Computed values

(11-20)-oriented As1 Ga2 N1 surface in R3m, film thickness 3.6 Å by PBE => electron affinity χ 3.75 eV
AlBN2 in P3m1, (11-20) surface, 5.7 Å film by WC => electron affinity χ 2.67 eV
As1 In1, (110)-cut slab, ca. 9 Å thick, outermost arsenic exchanged for antimony by PBE+D3 => electron affinity χ 3.74 eV
(010)-oriented As1 Cd1 surface in Pbca, film thickness 7.8 Å by HSE06@PBE => electron affinity χ 3.67 eV
(010)-oriented Al1 Ga5 P6 surface in Cm, film thickness 17.5 Å by PBEsol => electron affinity χ 4.20 eV
(010)-oriented Bi1 Cu1 Se1 Te1 surface in Pmc2_1, film thickness 4.4 Å by PBE+D3 => electron affinity χ 3.80 eV
(0001)-oriented β-Si3N4 surface in P6_3/m, film thickness 4.4 Å by PBEsol => electron affinity χ 4.64 eV; vs measured: Si3N4 (amorphous): electron affinity = 2.1 eV
Se1 Te1 Ti1, 2D sheet by PBEsol => electron affinity χ 5.27 eV
Al1 Ga1 O3 in R3m, 2D sheet, thickness 1 layer by rev-vdW-DF2 (remark: doubtful) => electron affinity χ 7.12 eV
HfOTe in P3m1, (11-20) surface, 7.1 Å film by PBEsol => electron affinity χ 4.22 eV
KI, (001) film, about 11 Å thick, with Rb for the outermost K by PBE => electron affinity χ 1.57 eV
(10-10)-oriented wurtzite GaP surface in P6_3mc, film thickness 10.1 Å by PBE+D3(BJ) => electron affinity χ 3.79 eV; vs measured: GaP (zincblende, F-43m): electron affinity = 3.8 eV (298 K)
β-InSe, 2D sheet, N = 2 layers by r2SCAN+D3(BJ) => electron affinity χ 4.41 eV; vs measured: InSe (layered, R3m): electron affinity = 4.45 eV (few layers)
(11-20)-oriented Al2 Cu1 N4 Si1 surface in P-6m2, film thickness 6.3 Å by PBEsol => electron affinity χ 4.76 eV
LaTaO4 in I-4m2, (100) surface, 6.0 Å film by PBE => electron affinity χ 3.27 eV
Ga4 S1 Se3, V_{S}^{0} in a sheet, supercell of 32 atoms by PBEsol (remark: doubtful) => electron affinity χ 4.61 eV
(0001)-oriented Cu3 In1 O2 surface in R-3m, film thickness 13.1 Å by PBEsol => electron affinity χ 3.85 eV
α-Ga2O3 in R-3c, (0001) surface, 6.7 Å film by LDA => electron affinity χ 4.41 eV; vs measured: Ga2O3 (C2/m): electron affinity = 4 eV (approximate)
Sn3S4Se2 in Cm, sheet, 1 layer by vdW-DF-cx (remark: doubtful) => electron affinity χ 5.31 eV
theta-Al2O3 in C2/m, (100) surface, 17.4 Å film by r²SCAN => electron affinity χ 1.88 eV; vs measured: Al2O3 (amorphous): electron affinity = 3 eV
Pb3HgSeTe3 in Amm2, (010) surface, 12.1 Å film by PBEsol => electron affinity χ 3.88 eV
(11-20)-oriented Cd1 Hg1 Se1 Te1 surface in R3m, film thickness 4.5 Å by AM05 => electron affinity χ 3.48 eV
zinc-blende GaAs in F-43m, (110) surface, 10.0 Å film by revTPSS => electron affinity χ 4.23 eV; vs measured: electron affinity = 4.07 eV (single crystal, (110) face, photoelectric threshold minus gap)
(010)-oriented As1 In3 P1 Sb1 surface in Cm, film thickness 8.7 Å by r²SCAN => electron affinity χ 3.83 eV